Calculated properties

GLLB-SC gives orthorhombic ZnGeN2 (Pna21) (+2.4% biaxial strain in the (010) plane) a hole mass (harmonic mean over directions) of 0.465 m_e.
rigid-ion Morse (force field) gives tetragonal BaTiO3 (P4mm) (+3.6% shear strain between [110] and [001]) (remark: doubtful) an energy relative to the unstrained cell of 6.780 meV/atom and a shear stress of 4.703 GPa.
rev-vdW-DF2 predicts that paraelectric SbSI (Pnma, #62) (+1.2% axial strain in the [010] direction) has a volume of 30 Å³ per atom. Experimentally, unstrained SbSI (Pnma) has a volume of 29.73 Å³/atom (diffraction).
PBE predicts that Sr2PbNbO6 (P4mm, #99) has a density of states within about 0.2 eV of the Fermi level of 0.178 states/eV per atom and an energy relative to the P4/mmm structure of -38.17 meV/atom.
PET-OMAD-S (machine-learned potential) gives AuAg4 (R-3m, #166) an elastic constant C44 of 34.44 GPa, a Poisson's ratio (Hill average) of 0.357, a longitudinal speed of sound in a polycrystal of 3.741 km/s, a transverse speed of sound in a polycrystal of 1.765 km/s and an elastic Debye temperature of 231.6 K.
PBE predicts that ZrTi3O8 (P-4m2) (+2.4% biaxial strain in the (001) plane) has a lattice constant a of 3.954 Å, a lattice constant c of 9.701 Å, a density of 3.973 g/cm³, a mean distance to the nearest neighbour of 1.979 Å, a shortest distance from Zr to its first shell of neighbours of 2.055 Å and a longest distance from Zr to its first shell of neighbours of 2.178 Å.
PET-OMat-S (machine-learned potential) gives RuCu2 (Fm-3m, #225) a lowest optical phonon at the zone centre (negative if imaginary) of 164.7 cm⁻¹.
PBE predicts that cubic CsPbF3 has a theoretical smallest direct gap of 2.589 eV.
PBE gives Ga3PO7 (R3m) (+1% biaxial strain in the (0001) plane) a theoretical band gap of 3.0 eV.
PET-OMat-S (machine-learned potential) predicts that ZrTiN2 (C2/m) (C2/m order) has a volume of 11 Å³ per atom.
PBEsol predicts that Fe3NiB4 (Imm2, #44) (-3% axial strain in the [001] direction) has a volume of 8 Å³ per atom.
rev-vdW-DF2 predicts that WMoS4 (P-3m1, #164) has a theoretical band gap of 0.9 eV. In experiments on WMoS4 (alloy, P63/mmc), the band gap is 1.4 eV (photoluminescence at ambient conditions).
PBE gives a sheet of PtSe2 (in-plane uniaxial ε = +1.2%, ⊥ shortest lattice translation) an ionization energy of 5.7 eV.
PBE predicts that LaRu4Sb12 (Im-3) (remark: doubtful) has a density of states within about 0.4 eV of the Fermi level of 0.309 states/eV per atom.
LDA predicts that PbTiTe3 (Amm2, #38) has a volume of 31 Å³ per atom.
PBEsol gives CuInSe2 (P-4m2) (-1% biaxial strain in the (001) plane) an energy relative to the unstrained cell of 1.048 meV/atom and a mean in-plane stress, positive in tension of -0.660 GPa.
PBE gives MgZnO2 (Cmmm, #65) ((001) biaxial strain, ε = +0.8%) an energy relative to the unstrained cell of 0.683 meV/atom and a mean in-plane stress, positive in tension of 1.105 GPa.
PBEsol gives ScInAl2O6 (R3, #146) ((0001) biaxial strain, ε = -3%) a volume of 10 Å³ per atom.
PBE gives InScN2 (P3m1, #156) ((0001) biaxial strain, ε = +2%) an electron effective mass of 0.19 electron masses.
PBEsol gives HfSnO4 (P21/c, #14) an energy relative to the R-3m structure of -98.39 meV/atom.
LDA gives B8NAs4Sb3 (P3m1, #156) a theoretical band gap of 0.0 eV.
MACE-MPA-0 (machine-learned potential) predicts that Cu2HgSnO4 (I-42m, #121) (remark: doubtful: it relaxed to a cell whose proportions differ from the given one's by over 8%) has a lowest optical phonon at the zone centre (negative if imaginary) of -63.58 cm⁻¹.
RPBE+D3 predicts that InB3N4 (P-43m, #215) has a Poisson's ratio (Hill average) of 0.265, a Vickers hardness (empirical estimate) of 21.99 GPa, a longitudinal speed of sound in a polycrystal of 9.376 km/s, a transverse speed of sound in a polycrystal of 5.300 km/s and an elastic Debye temperature of 872.4 K.
PBE+U predicts that Sr2TiMnO6 (P4/mmm) (remark: not the ground state) has a largest spin moment on one atom of 2.923 μB.
LDA predicts that PbSn (R-3m, #166) ((10-10) biaxial strain, ε = -1.5%) has a volume of 27 Å³ per atom.
HSE06 predicts that Pb2BiVO6 (P4/mmm, #123) (remark: not the ground state) has a magnetic moment of 0.1 μB per atom.
MACE-MPA-0 (machine-learned potential) predicts that BiRuO3 (R3c) (+1% biaxial strain in the (0001) plane) has a volume of 13 Å³ per atom.
PBE gives SrSnTi2Se6 (P4/mmm, #123) (1.5 GPa) a lattice constant a of 4.970 Å, a lattice constant c of 9.932 Å, a density of 5.253 g/cm³, a mean distance to the nearest neighbour of 2.685 Å, a shortest distance from Sr to its first shell of neighbours of 3.514 Å and a longest distance from Sr to its first shell of neighbours of 3.559 Å.
PBE+D3(BJ) predicts that NbWS4 (P-6m2, #187) has a formation energy of -1.0 eV per atom.
PBEsol predicts that ScBi2FeO6 (C2/m) (on the lattice of RuBi2FeO6) (remark: doubtful) has a density of states within about 0.2 eV of the Fermi level of 0.356 states/eV per atom.
PBE gives AlTaO4 (C2/m) (-3.6% biaxial strain in the (001) plane) an energy relative to the unstrained cell of 39.34 meV/atom and a mean in-plane stress, positive in tension of -15.25 GPa.
GFN1-xTB (tight binding) predicts that B2NP (Cm) (+2.4% uniaxial strain along [001]) has a volume of 10 Å³ per atom.